Within SevenNet-l3i5 (machine-learned potential), Ba2BiNbO6 (space group P4/mmm) (remark: without LO-TO splitting) is found to have a highest Γ-point phonon frequency of 635 cm-1.
KGaBr₃ (space group R3c) was studied in PET-OMat-S (machine-learned potential) (remark: without LO-TO splitting), where its highest Γ-point phonon frequency equals 136 cm-1.
Within DFT (PBEsol), zinc-blende BP (space group F-43m) (+2.25% biaxial strain in the (001) plane) (remark: without LO-TO splitting) is found to have a highest Γ-point phonon frequency of 800 cm-1. Measurements on unstrained BP (zinc blende, F-43m) find a highest zone-centre phonon of 794 cm⁻¹ (300 K, Raman scattering).
Within DFT (PBE), willemite-II Si3N4 (space group I-43d) (remark: without LO-TO splitting) is found to have a highest Γ-point phonon frequency of 906 cm-1. Experimentally, Si3N4 (beta, P63/m) has a highest zone-centre phonon of 1045 cm⁻¹ (ceramic, 300 K, micro-Raman).
rock-salt thorium monosulfide was studied in MACE-MPA-0 (machine-learned potential) (remark: without LO-TO splitting), where its highest Γ-point phonon frequency equals 276 cm-1.
Within DFT (PBEsol), LiNO3 (space group R-3c) (+1% uniaxial strain along [11-20]) (remark: without LO-TO splitting) is found to have a highest Γ-point phonon frequency of 1410 cm-1. Experiment gives unstrained LiNO3 (R-3c) a highest zone-centre phonon of 1385 cm⁻¹ (single crystal, polarized Raman spectroscopy).
TlGaSeTe (space group P6̄m2) was studied in PBE+D3(BJ) (remark: without LO-TO splitting), where its highest Γ-point phonon frequency equals 280 cm-1.
Within DFT (PBE), CdAgCu₂ (space group P4/mmm) (remark: doubtful: it relaxed to a cell whose proportions differ from the given one's by over 8%; without LO-TO splitting) is found to have a highest Γ-point phonon frequency of 206 cm-1.
rhombohedral antimony (+2% equibiaxial strain in (0001), other strain components zero) was studied in PBE+D3 (remark: without LO-TO splitting), where its highest Γ-point phonon frequency equals 141 cm-1. Measurements on unstrained Sb (rhombohedral beta-phase (grey arsenic type), R-3m) find a highest zone-centre phonon of 149.2 cm⁻¹ (Raman spectroscopy).
Within DFT (LDA), MgCdSeTe (space group Pmm2) (in the MgZnSeTe lattice) (remark: without LO-TO splitting) is found to have a highest Γ-point phonon frequency of 334 cm-1.
Pb₂CGe (space group P3m1) was studied in PET-MAD-S 1.6 (machine-learned potential) (remark: without LO-TO splitting), where its highest Γ-point phonon frequency equals 447 cm-1.
RuNiSi2 (space group Pmc21) was studied in PET-OMat-S (machine-learned potential) (remark: without LO-TO splitting), where its highest Γ-point phonon frequency equals 432 cm-1.
Within DFT (PBEsol), a two-dimensional (2D) nanosheet of magnesium bromide (MgBr₂) (remark: without LO-TO splitting) is found to have a highest Γ-point phonon frequency of 337 cm-1.
Sn₃SiO₈ (space group Immm) was studied in DFT (PBEsol) (remark: without LO-TO splitting), where its highest Γ-point phonon frequency equals 797 cm-1.
Within PET-MAD-S 1.6+D3(BJ) (machine-learned potential), cubic BZO (remark: without LO-TO splitting) is found to have a highest Γ-point phonon frequency of 494 cm-1. As measured, it has a highest zone-centre phonon of 516 cm⁻¹ (cubic perovskite, single crystal, infrared reflectivity with Kramers-Kronig analysis).
Within SevenNet-0+D3(BJ) (machine-learned potential), WMoSe₄ (space group P6̄m2) (+3.6% equibiaxial strain in (0001)) (remark: without LO-TO splitting) is found to have a highest Γ-point phonon frequency of 326 cm-1.
Within PET-OMat-S (machine-learned potential), zirconium titanate (ZrTiO₄) (space group C2/m) (+1.5% equibiaxial strain in (010), other strain components zero) (remark: without LO-TO splitting) is found to have a highest Γ-point phonon frequency of 801 cm-1. In experiments on unstrained ZrTiO4 (zirconium titanate, Zr/Ti disordered, Pbcn), the highest zone-centre phonon is 790 cm⁻¹ (powder, Raman spectroscopy).
Within Tersoff (force field), SiGe (space group P3m1) (+1% equibiaxial strain in (101̄0)) (remark: without LO-TO splitting) is found to have a highest Γ-point phonon frequency of 498 cm-1. Measurements on Si0.5Ge0.5 (diamond-type random alloy, Fd-3m) find a highest zone-centre phonon of 490 cm⁻¹ (film, 300 K, Raman scattering).
VNbC (space group P3m1) was studied in PET-OMat-S (machine-learned potential) (remark: without LO-TO splitting), where its highest Γ-point phonon frequency equals 612 cm-1.
La₂ScGaO₆ (space group P4/mmm) was studied in MACE-MPA-0 (machine-learned potential) (remark: without LO-TO splitting), where its highest Γ-point phonon frequency equals 711 cm-1.
Within PET-OMat-S (machine-learned potential), Cr₂HfTiN₄ (space group P2/m) (remark: without LO-TO splitting) is found to have a highest Γ-point phonon frequency of 610 cm-1.
Within PET-OMAD-S (machine-learned potential), TiW₆ (space group Fmmm) (remark: without LO-TO splitting) is found to have a highest Γ-point phonon frequency of 244 cm-1.
PbZrO3 (space group P4mm) (+1.5% biaxial strain in the (001) plane) was studied in DFT (PBEsol) (remark: without LO-TO splitting), where its highest Γ-point phonon frequency equals 543 cm-1.
Within PBE+D3(BJ), Sn2S3Se (space group P3m1) (remark: without LO-TO splitting) is found to have a highest Γ-point phonon frequency of 335 cm-1.
Within MACE-MPA-0 (machine-learned potential), InGaPBi (space group Pmm2) (remark: doubtful: it relaxed to a cell whose proportions differ from the given one's by over 8%; without LO-TO splitting) is found to have a highest Γ-point phonon frequency of 297 cm-1.
AlBNP (space group P3m1) (in the GaBNP lattice) was studied in DFT (r2SCAN) (remark: without LO-TO splitting), where its highest Γ-point phonon frequency equals 808 cm-1.
ReRu (space group P3m1) was studied in PET-OMat-S (machine-learned potential) (remark: without LO-TO splitting), where its highest Γ-point phonon frequency equals 213 cm-1.
Within MEAM (force field), L12 PtNi₃ (space group Pm3̄m) (P = 6 GPa) (remark: without LO-TO splitting) is found to have a highest Γ-point phonon frequency of 294 cm-1.
Zn₂STe (space group R3m) (+1.6% equibiaxial strain in (0001), other strain components zero) was studied in DFT (PBEsol) (remark: without LO-TO splitting), where its highest Γ-point phonon frequency equals 289 cm-1.
Al₃AsSb₂ (space group P3m1) ([0001]–[11̄00] shear strain: +3%) was studied in PET-MAD-S 1.6+D3(BJ) (machine-learned potential) (remark: without LO-TO splitting), where its highest Γ-point phonon frequency equals 360 cm-1.
Within DFT (PBEsol), L21 LaCu₂In (remark: without LO-TO splitting) is found to have a highest Γ-point phonon frequency of 154 cm-1.
titania (TiO₂) (space group P3₂21) was studied in DFT (PBEsol) (remark: without LO-TO splitting), where its highest Γ-point phonon frequency equals 975 cm-1. In the lab, TiO2 (rutile, P42/mnm) shows a highest zone-centre phonon of 24.78 THz (B2g mode, Raman scattering).